{"compound": "anti-rutile Ti2N", "system": "neutral N vacancy defect (v_N), 24-atom cell, Ti-rich", "method": "DFT (LDA)", "remark": "doubtful: it includes the strain energy of another functional's geometry", "ΔEf [eV]": 0.4}
{"compound": "pyrite-type FeTe2", "space_group": "Pa-3", "experiment": "a = 6.294 Å; FeTe2 (frohbergite, Pnnm): density = 8.094 g/cm³ (X-ray)", "method": "DFT (r2SCAN)", "a [Å]": 6.276, "ρ [g/cc]": 8.357, "avg. NN distance rNN [Å]": 2.594, "minimum nearest-neighbour distance [Å]": 2.594}
{"compound": "LiH3NI", "space_group": "P2_1", "system": "neutral Ar at an interstitial site (Ar_i), 48-atom cell, from the pure elements", "method": "r2SCAN+rVV10", "ΔEf [eV]": 0.8}
{"compound": "CaMg6Y2", "space_group": "P-31m", "system": "neutral Mg vacancy defect (v_Mg), 54-atom cell, from the pure elements", "method": "DFT (PBEsol)", "ΔEf [eV]": 1.3}
{"compound": "La2Rh4CuSn3", "space_group": "P-4m2", "system": "neutral La vacancy defect (v_La), 30-atom cell", "method": "HSEsol", "average DOS within approximately ±0.4 eV of the Fermi level [states/eV per atom]": 0.425}
{"compound": "HfTi2VSe8", "system": "Cl replacing Se (Cl_Se) (next to 1 Hf and 2 Ti) in a sheet, 1 in 16", "method": "DFT (r2SCAN)", "average DOS within approximately ±0.4 eV of the Fermi level [states/eV per atom]": 0.268, "spin polarization P close to the Fermi level [%]": 70.50, "total spin magnetic moment of the cell [μ_B]": 3.306, "maximum atom-resolved spin moment [μ_B]": 1.597}
{"compound": "SrCa2Au3", "space_group": "P4/mmm", "method": "DFT (PBEsol)", "average DOS within approximately ±0.2 eV of the Fermi level [states/eV per atom]": 0.646}
{"compound": "Cd2Zn5S5Se2", "space_group": "R3m", "method": "DFT (r2SCAN)", "ΔEf [eV per atom]": -0.9}
{"compound": "Rh4Pd", "system": "(001) film, about 14 Å thick ({110} on the underlying cubic axes), with Ir for the outermost Rh", "method": "HISS", "average DOS within approximately ±0.2 eV of the Fermi level [states/eV per atom]": 0.876}
{"compound": "Hf2ZrRhAu2Al3", "space_group": "Amm2", "system": "Ta substituting for Zr, 1 in 4", "method": "rMS-RPBEl", "remark": "doubtful: it includes the strain energy of another functional's geometry", "substitutional energy [eV]": 1.4}
{"compound": "HfAgGe2", "space_group": "P4/nmm", "system": "(101) surface, 7.1 Å film", "method": "DFT (PBEsol)", "theoretical bandgap energy [eV]": 0.0}
{"compound": "Ti5Si3", "space_group": "I4/mcm", "system": "Sn substituting for Si (10-fold site), 1 in 12", "method": "DFT (r2SCAN)", "a [Å]": 6.571, "length of lattice vector c [Å]": 11.57, "⟨d⟩ from the doped site to its 10 NNs [Å]": 2.833, "per-atom volume change ΔV/V0 [%]": 2.026}
{"compound": "Ba2LaRuO6", "space_group": "R-3", "system": "In replacing Ru (In_Ru), 1 in 4", "method": "MACE-MPA-0 (machine-learned potential)", "remark": "not the ground state", "substitutional energy [eV]": 0.3}
{"compound": "SiSe2", "space_group": "P2_1/c", "system": "Pd replacing Si (Pd_Si) (site 2 of 2), 1 in 8", "method": "rVV10", "remark": "doubtful", "total spin magnetic moment of the cell [μ_B]": 0.125, "maximum atom-resolved spin moment [μ_B]": 0.045}
{"compound": "CoCrP2", "space_group": "Pmc2_1", "method": "v2-sregTM", "magnetic moment per atom [μ_B/atom]": 0.3}
{"compound": "NbRh", "space_group": "Pmma", "system": "Pt substituting for Rh (site 2 of 2), 1 in 12", "method": "DFT (r2SCAN)", "substitutional energy [eV]": -0.6}
{"compound": "Ti2GaGe3", "space_group": "Amm2", "system": "(110) surface, 7.7 Å film", "method": "hybrid DFT (HSE06)", "remark": "doubtful: it includes the strain energy of another functional's geometry", "surface formation energy [J/m²]": 1.4}
{"compound": "2H-SrNiO3", "method": "hybrid DFT (HSE06)", "theoretical bandgap energy [eV]": 3.0}
{"compound": "NiAuSn6", "space_group": "C2/m", "method": "hybrid DFT (HSE06)", "theoretical bandgap energy [eV]": 0.0}
{"compound": "SrAgIn2", "space_group": "R-3m", "method": "DFT (PBEsol)", "C13 [GPa]": 26.75, "C33 [GPa]": 45.16, "C44 [GPa]": 21.48, "ν (Hill average)": 0.301, "polycrystalline longitudinal elastic wave velocity vl [km s⁻¹]": 3.228, "polycrystalline shear wave velocity [km s⁻¹]": 1.721}
{"compound": "Ca3CuN2O", "space_group": "P4/mmm", "method": "DFT (PBEsol)", "average DOS within approximately ±0.2 eV of the Fermi level [states/eV per atom]": 0.527, "Hill shear modulus [GPa]": 55.86, "Hill Young's modulus EH [GPa]": 141.0, "C11 [GPa]": 161.1, "C12 [GPa]": 63.57, "C13 [GPa]": 50.44}
{"compound": "Sr2AgGa", "space_group": "P4/mmm", "system": "neutral Ag antisite on the Ga site (Ag_Ga), 32-atom cell", "method": "DFT (PBEsol)", "average DOS within approximately ±0.4 eV of the Fermi level [states/eV per atom]": 0.665}
{"compound": "Zn2AgF5", "space_group": "Cmcm", "method": "DFT (PBEsol)", "Debye temperature ΘD from the average sound velocity [K]": 268.0}
{"compound": "Cs2PtF4Cl2", "space_group": "I4/mmm", "method": "hybrid DFT (HSE06)", "a [Å]": 7.111, "length of lattice vector c [Å]": 8.692, "ρ [g/cc]": 4.592, "avg. NN distance rNN [Å]": 2.345, "minimum nearest-neighbour distance [Å]": 1.953}
{"compound": "K3In2Br5", "space_group": "I4/mmm", "system": "(110) surface, 9.8 Å film", "method": "DFT (r2SCAN)", "electron affinity (EA) [eV]": 2.2}
{"compound": "CdZn2STeSe", "space_group": "Cm", "method": "vdW-DF-C09", "ΔEf [eV per atom]": -0.5}
{"compound": "Zr3Pd2Zn", "space_group": "P4mm", "system": "neutral Pd vacancy defect (v_Pd) (13-fold site), 24-atom cell, from the pure elements", "method": "r2SCAN-L", "remark": "doubtful: it includes the strain energy of another functional's geometry", "ΔEf [eV]": 1.9}
{"compound": "Ti2Pd2Ag", "space_group": "P4/mbm", "system": "(100) surface, 11.1 Å film", "method": "optB88-vdW", "remark": "doubtful: it includes the strain energy of another functional's geometry", "surface formation energy [J/m²]": 2.0}
{"compound": "MgBeHg8S4Se6", "space_group": "C2", "method": "MS-PBEl", "remark": "doubtful: it includes the strain energy of another functional's geometry", "ΔEf [eV per atom]": -0.3}
{"compound": "Cd2ZrO4", "space_group": "P4_322", "method": "DFT (r2SCAN)", "mean atomic volume [Å³ per atom]": 14}
{"compound": "Cu2SnS2Se", "space_group": "Cmc2_1", "system": "(110) surface, 11.6 Å film", "method": "hybrid DFT (HSE06)", "electron affinity (EA) [eV]": 4.8}
{"compound": "Pb2Sn3HgS6", "space_group": "P1", "method": "hybrid DFT (HSE06)", "theoretical width of the largest electronic gap close to EF [eV]": 0.587, "theoretical highest occupied to lowest unoccupied eigenvalue gap [eV]": 0.587}